crystal	symmetry	system	functional	remark	result	experimental value
ordered Cs3OCl0.5Br0.5	Cmmm	-	HSE06	-	volume per atom 37.8 Å3/atom	-
MgPb4SSe4	I4/m	-	PET-OMAD-S (machine-learned potential)	-	volume per atom 26.4 Å3/atom	-
MoH3F3	R3m	-	HSE06+D3	-	calculated E_gap 4.15 eV	-
Mo4Fe	I4/m	-	PBEsol	-	net spin moment 0.47 μB per atom	-
BaCu4Se3	Cmcm	-	SevenNet-0 (machine-learned potential)	without LO-TO splitting	maximum zone-center phonon frequency (no LO-TO splitting) 192 cm-1	-
ordered Mg3PdAl0.5Ga0.5	Pmm2	+1% [010] uniaxial strain	SevenNet-0 (machine-learned potential)	doubtful: it relaxed to a cell whose proportions differ from the given one's by over 8%	volume per atom 19.6 Å3/atom	-
ordered In0.5Ga0.5S0.5Se0.5	P63mc	-	r2SCAN+D3(BJ)	-	electron effective mass m* 0.17 mₑ	-
vanadium oxydifluoride (VOF2)	C2/c	-	r2SCAN	-	lattice constant a 8.488 Å; unit-cell edge length b 5.147 Å; lattice constant c 5.321 Å; ρ_calc 3.660 g cm⁻³; ⟨dNN⟩ 1.865 Å; β (conventional cell) 125.0 degrees	VOF2 (phase not stated): density = 3.396 g/cm³ (293 K, pycnometry)
Rh5Ni	Cmmm	on the lattice of Rh5Pt	PBEsol	-	net spin moment 0.13 μB per atom	-
chromium nitride (CrN)	I4/mmm	-	PET-OMat-S (machine-learned potential)	-	volume per atom 8.8 Å3/atom	CrN (Fm-3m): volume = 8.92 Å³/atom (diffraction)
Cu2AuSn	Cmmm	keeping the Cu2InSn lattice	r2SCAN	-	density of states N(E) averaged over approximately EF ± 0.2 eV 0.340 states/eV per atom	-
NbPt3	P21/m	10 GPa	SG4	-	volume per atom 14.8 Å3/atom	NbPt3 (P21/m) at ambient pressure: volume = 15.35 Å³/atom (diffraction)